* h-tungstia (P6/mmm): HSE06@PBE calculated E_g (direct) 2.966 eV; vs experiment: WO3 (P21/c): smallest direct gap 3.5 eV (direct optical gap, photoelectrochemical)
* o-hafnium(IV) oxide (Pca21), -2.4% uniaxial strain along [010], other dimensions held: HSE06@PBE calculated E_g (direct) 6.497 eV; vs experiment: unstrained HfO2 (phase not stated): smallest direct gap 5.9 eV
* 1T-stannic selenide (P-3m1), -1% biaxial strain in the (0001) plane: GW (G₀W₀@PBE) calculated E_g (direct) 1.623 eV; vs experiment: unstrained SnSe2 (CdI2 type, P-3m1): smallest direct gap 1.97 eV (single crystal, 77 K, allowed direct transitions, optical absorption edge)
* ordered Ge0.5Si0.5O2 (Cmmm), -1.5% biaxial strain in the (001) plane: DFT (LDA) calculated E_g (direct) 3.642 eV
* GaAl7N8 (P3m1): HSE06@PBE calculated E_g (direct) 4.696 eV
* 6R-plumbous iodide: GW (G₀W₀@PBE) calculated E_g (direct) 3.025 eV; vs experiment: PbI2 (P-3m1): band gap 2.4 eV
* ordered Ge0.5Sn0.5Se2, isolated sheet, +1.6% biaxial strain in its plane: DFT-PBE calculated E_g (direct) 0.492 eV
* sodium hexachlorotitanate(IV) (Na2TiCl6) (Fm-3m): DFT-PBE calculated E_g (direct) 1.988 eV
* SrI2 (Fm-3m), +3% biaxial strain in the (001) plane, other dimensions held: PBE+D3(BJ) calculated E_g (direct) 3.045 eV
* ordered In0.5Al0.5P (P-4m2): PBE0@PBE calculated E_g (direct) 3.174 eV; vs experiment: In0.5Al0.5P (zincblende random alloy, F-43m): smallest direct gap 2.6 eV (film, low-temperature optical absorption)
* ordered Ba0.5Sr0.5P2O6 (P2/m): HSE06@PBE calculated E_g (direct) 7.116 eV
* GeSi5N8 (I-4), +1.6% biaxial strain in the (001) plane: SCAN calculated E_g (direct) 4.201 eV